r2SCAN+D3(BJ) gives ordered WVS₀.₅Se₃.₅ (#156) a formation energy per atom of -0.76 eV atom⁻¹.
DFT-PBEsol gives ordered Li₀.₅Na₀.₅BiTe₂ (#10) a formation energy per atom of -0.51 eV atom⁻¹.
DFT-PBEsol gives Mg₂HgC₃N₆ (#12) a mean atomic volume of 11.8 Å³/atom.
DFT (LDA) gives PbRuO₃ (#11) a mean atomic volume of 12.5 Å³/atom.
DFT-HSE06 gives double perovskite Sr₂AlTaO₆ (#225) (uniaxial [110] strain of +1%) a strong optical absorption onset E_onset at 10 μm⁻¹ of 5.493 eV, a reflectivity at 589 nm of 11.62 %, an index of refraction at 589 nm of 2.034, an extinction coefficient at 589 nm of 0.000, an index of refraction at 193 nm of 2.283 and an extinction coefficient at 193 nm of 1.659.
LAK predicts that Co4Al2Si3Ge (Cm) (at 15 GPa) has a near-Fermi-level density of states (DOS, window half-width ≈ 0.2 eV) of 0.271 states/eV per atom.
PBEsol+DMFT predicts that fcc Fe (Fm-3m) (-1.5% uniaxial strain along [110], other dimensions held) has a max. long-lived d moment (PM state) of 1.537 μB, a max. d-shell μ_inst of 2.302 μB and a QP mass enhancement of 3.726.
MACE-MPA-0 (machine-learned potential) predicts that Co₃IrNi₄ (#123) has a formation energy per atom of 0.06 eV atom⁻¹.
AM05 gives TaRh₂ (#71) a near-Fermi-level density of states (DOS, window half-width ≈ 0.2 eV) of 1.123 states/eV per atom and an average v_F of 3.037 10⁵ m/s.
SevenNet-l3i5 (machine-learned potential) gives Ru5NiSi6 (C2/m) (+2% uniaxial strain along [010], other dimensions held) an elastic strain energy of 5.856 meV per atom and a tension-positive uniaxial stress of 7.210 GPa.
DFT-PBEsol predicts that Nb₄Mn₄Ni₄Tl₃Ga (#215) (remark: not the ground state) has an elastic tensor component C44 of 75.51 GPa, a maximum atom-resolved spin moment of 1.747 μB and an isotropic Poisson ratio (VRH) of 0.325.
EAM (force field) predicts that Ta₃Pd (#223) has a mean atomic volume of 18.3 Å³/atom.
DFT-r2SCAN predicts that a sheet of InGa2TeSe2 (+3% uniaxial strain in its plane, at right angles to a shortest lattice vector, other dimensions held) (remark: doubtful) has an electron affinity of 4.07 eV.
DFT-PBEsol predicts that GeTe (Pm-3m) has a mean atomic volume of 23.2 Å³/atom. Experimentally, GeTe (Fm-3m) has a volume of 27.27 Å³/atom (diffraction).
MACE-MPA-0+D3(BJ) (machine-learned potential) gives ZnInPTe (#160) (at the lattice parameters of ZnInPSe) an elastic tensor component C44 of 10.19 GPa, an isotropic Poisson ratio (VRH) of 0.418, an aggregate compressional wave velocity V_P of 4.487 km s⁻¹, a transverse wave speed c_T in a polycrystalline solid of 1.688 km s⁻¹ and a Debye temperature from elastic wave velocities of 196.8 K.
DFT-PBEsol gives Sr₂ZrAu₃Sb₄ (#115) a near-Fermi-level density of states (DOS, window half-width ≈ 0.2 eV) of 0.473 states/eV per atom.
WC predicts that K₂NiPbO₄ (#10) (spin-polarized, FM) has a maximum atom-resolved spin moment of 1.542 μB.
PBEsol+SOC gives TaVSn2Se8 (P-1) a magnetic moment of 0.12 μB per atom.
DFT-HSE06 predicts that TiNi₅ (#216) has a formation energy per atom of -0.08 eV atom⁻¹.
DFT-PBEsol gives layered LiNbO₂ (uniaxially strained by +3% along [11̄00], zero transverse strain) an effective mass of electrons of 1.18 m₀.
TASK gives Zr₃PtS₂Se₆ (#10) a calculated electronic band gap of 0.76 eV.
DFT (LDA) gives GdSn₃ (#123) (uniaxial [110] strain of -1.5%) a near-Fermi-level density of states (DOS, window half-width ≈ 0.4 eV) of 0.467 states/eV per atom and a maximum atom-resolved spin moment of 7.277 μB.
TASK gives CH₈N₄O₄Te (#2) (biaxial ε_∥ = +2%, (100) plane) a calculated electronic band gap of 4.16 eV.
DFT (LDA) predicts that ε-InSe (P-6m2) (+3.6% uniaxial strain along [11-20]) has a calculated electronic band gap of 0.00 eV. Experiment gives unstrained InSe (P-6m2) a band gap of 1.31 eV (4 K, near-band-edge photoluminescence peak).
DFT (LDA) predicts that Y2AsTe (R-3m) has a mean atomic volume of 25.4 Å³/atom.
DFT-PBEsol predicts that KUCuS₃ (#63) (uniaxial [001] strain of +0.5%) has a mean atomic volume of 22.7 Å³/atom. When unstrained KUCuS3 (Cmcm) is measured, the volume is 23.66 Å³/atom (293 K, diffraction).
PET-OMat-S (machine-learned potential) predicts that Pb₃Sn₂Se₅ (#139) has a mean atomic volume of 29.2 Å³/atom.
HISS gives Mg2Sc2Pd3Pt9 (Cm) (Cm order with 42% unlike pairs) a near-Fermi-level density of states (DOS, window half-width ≈ 0.4 eV) of 0.581 states/eV per atom.
rev-vdW-DF2 gives Ca₂Al₂Se₅ (#164) a formation energy per atom of -1.35 eV atom⁻¹.
DFT (LDA) gives V₂O₃ (#12) a calculated electronic band gap of 0.00 eV. When V2O3 (C2/c) is measured, the band gap is 0.6 eV (at an unstated temperature).
PET-OMat-S (machine-learned potential) predicts that Rh₄AuPb₃ (#123) has a mean atomic volume of 18.3 Å³/atom.
DFT-HSE06 gives CrB (Cmcm) (+3% shear strain between [001] and [100]) a near-Fermi-level density of states (DOS, window half-width ≈ 0.2 eV) of 0.415 states/eV per atom, an average v_F of 4.885 10⁵ m/s, an elastic strain energy of 7.205 meV per atom and a τ of 9.554 GPa.